Simulation summary

r2SCAN meta-GGA predicts that Sc5Al3N8 (P4mm) has a formation energy per atom of -1.80 eV atom⁻¹. DFT (PBEsol) gives palladium diantimonide (Pnnm) (uniaxial [010] strain of +2.4%, laterally clamped) a calculated band gap of 0.00 eV. In experiments on unstrained PdSb2 (Pa-3), the band gap is 0 eV (a metal, no gap). r2SCAN meta-GGA predicts that TaVNbRu (P4mm) (on the lattice of TaVMoRu) has a density of states within about 0.2 eV of the Fermi energy of 0.587 states/eV per atom and an average band velocity magnitude at E_F of 4.500 10⁵ m/s. r²SCAN+D4 predicts that AgInGa₄S₄Se₄ (P-42m) (shear strain of +0.75% between the [110] and [001] directions) has a calculated minimum vertical band gap of 1.140 eV. HSE06+BSE predicts that lanthana (C2/m) (remark: doubtful) has a binding energy E_bind of the lowest momentum-direct exciton of 0.547 eV and a RI at 589 nm (incl. excitons) of 2.177. As measured, La2O3 (phase not stated) has a refractive index of 1.88 (at 525 nm, approximate, for 500-550 nm). rVV10 predicts that Sb2S2Se (R-3m) (remark: without LO-TO splitting) has a highest phonon wavenumber at q = 0 (without LO–TO splitting) of 258 cm^-1. r2SCAN meta-GGA predicts that ordered Cd₀.₈Hg₀.₂Se₀.₄Te₀.₆ (R3m) has a mean atomic volume of 32.7 Å³/atom. r2SCAN meta-GGA gives NiCu (R-3m) a mean atomic volume of 10.9 Å³/atom. DFT-LDA gives Os₃Al (Fm-3m) a density of states within about 0.2 eV of the Fermi energy of 1.076 states/eV per atom and an average band velocity magnitude at E_F of 2.546 10⁵ m/s. HSE06 hybrid DFT predicts that HfTi₂Zn (P4/mmm) has a S-wave velocity of the polycrystalline material of 2.856 km/s and a Debye temperature from elastic constants of 361.9 K. revTPSS predicts that ordered Cs₀.₂₅Rb₀.₅K₀.₂₅H (P4/mmm) ((001) in-plane biaxial strain of -3%) has a mean atomic volume of 26.5 Å³/atom. DFT (PBEsol) gives antiperovskite La₃InO (uniaxial [110] strain of +2.25%) a density of states within about 0.2 eV of the Fermi energy of 0.626 states/eV per atom, a strain energy per atom of 3.878 meV per atom and a uniaxial stress (tension positive) of 2.120 GPa. Stillinger-Weber (force field) predicts that Cd₃Hg₃Se₂Te₄ (Cm) (uniaxial [010] strain of +1.2%) has a mean atomic volume of 31.8 Å³/atom. r2SCAN meta-GGA gives ordered PbSnSe₀.₅STe₀.₅ (Pmmm) (remark: doubtful: the cell and its end members may not have kept one structure) an E_mix (ref. Pb₂Sn₂Se₃Te and Pb₂Sn₂S₃Te, both Pmmm) of 10.14 meV per atom. vdW-DF-cx gives Li₄CuBr₅ (R3m) a mean atomic volume of 25.1 Å³/atom. DFT (PBEsol) predicts that lead dioxide (C2/m) (pressure: 3 GPa) has a mean atomic volume of 13.7 Å³/atom. Experiment gives PbO2 (P42/mnm) at ambient pressure a volume of 13.87 Å³/atom (diffraction). r2SCAN meta-GGA predicts that KMgSb (P4/nmm) has a formation energy per atom of -0.74 eV atom⁻¹. r2SCAN meta-GGA predicts that CsAlS₂ (C2/c) has a m_h* (harmonic average over directions) of 1.925 m_e and a max. Γ phonon freq. (computed cell) of 525.6 cm^-1. PBEsol+DMFT gives niobium digermanide (I4/mmm) a largest screened d-shell local moment in the paramagnetic phase of 0.082 μ_B, a max. d-shell μ_inst of 1.732 μ_B and a quasiparticle mass enhancement 1/Z of 1.073. DFT (PBEsol) gives LiMnBr4 (I-4) (remark: doubtful) a m_h* (harmonic average over directions) of 2.462 m_e. HSE06 hybrid DFT gives SiGe7 (P-4m2) (-3% uniaxial strain along [110]) (remark: without LO-TO splitting) a highest phonon wavenumber at q = 0 (without LO–TO splitting) of 410 cm^-1. PET-MAD-S 1.6 (machine-learned potential) predicts that AuAsO₄ (I-4) has a G_VRH of 37.58 GPa, a Hill Young's modulus E_H of 92.75 GPa, a C11 of 196.6 GPa, a C12 of -35.04 GPa, a C13 of 42.37 GPa and a C33 of 60.69 GPa. HSE06 hybrid DFT gives ordered Zn₀.₇₅Hg₀.₂₅S₀.₅Se₀.₅ (C2) a formation energy per atom of -0.75 eV atom⁻¹. DFT-LDA gives rock salt magnesium selenide (uniaxial [001] strain of +2.4%) a strain energy per atom of 3.843 meV per atom and a uniaxial stress (tension positive) of 2.528 GPa. GAM gives Mg₃Y₃PtSi₂ (P-62m) a formation energy per atom of -0.47 eV atom⁻¹. M08-SO predicts that ordered Hg₀.₄Zn₀.₆S (R3m) has a calculated minimum vertical band gap of 3.160 eV. DFT-LDA predicts that ZrHfZn (I4mm) has a density of states within about 0.2 eV of the Fermi energy of 0.978 states/eV per atom, an average band velocity magnitude at E_F of 3.416 10⁵ m/s, a G_VRH of 40.78 GPa, a Hill Young's modulus E_H of 109.9 GPa, a C11 of 165.8 GPa and a C12 of 81.16 GPa. TM gives AlN (F-43m) (+2% biaxial strain in the (001) plane) a mean atomic volume of 10.6 Å³/atom. When unstrained AlN (P63mc) is measured, the volume is 10.43 Å³/atom (diffraction). DFT (PBEsol) predicts that La₃Al₄Ge₂ (P-62m) has a density of states within about 0.2 eV of the Fermi energy of 0.368 states/eV per atom, a G_VRH of 41.51 GPa, a Hill Young's modulus E_H of 104.8 GPa, a C11 of 108.3 GPa, a C12 of 50.79 GPa and a C13 of 54.56 GPa. optB88-vdW gives In₂GeS (I-42d) a lowest q = 0 optical phonon frequency ν_opt (minus sign if imaginary) of 41.30 cm^-1. HSE06 hybrid DFT predicts that TiZn₂ (P-62m) has a formation energy per atom of -0.16 eV atom⁻¹. HSE06 hybrid DFT predicts that Hg2Mn3S2Te3 (R3m) (remark: not the ground state) has a total magnetic moment per atom of 1.50 μB per atom.